DFT results

At the PET-OMat-S (machine-learned potential) level, NiAs-type AlAs in P63/mmc (at 4 GPa) shows a volume of 17.8 Å3/atom. In experiments on AlAs (F-43m) at ambient pressure, the volume is 22.67 Å³/atom (diffraction).

At the PBEsol level, ordered AlP0.5As0.5 in R3m shows a m_h* (harmonic average over directions) of 0.269 mₑ, a G_H of 42.16 GPa, an isotropic Young's modulus in the Voigt–Reuss–Hill (VRH) scheme of 106.7 GPa, a stiffness matrix element C11 of 140.0 GPa and a stiffness matrix element C12 of 47.99 GPa.

According to TPSS, O6 Sr2 Ti1 Zr1 in P4/mmm has a formation energy per atom of -3.27 eV atom⁻¹.

According to LDA, Cd3 Se3 Sn1 Te1 in Pm (fixed SnGe3Se3Te cell) has a density of states within about 0.2 eV of the Fermi energy of 0.119 states/eV per atom.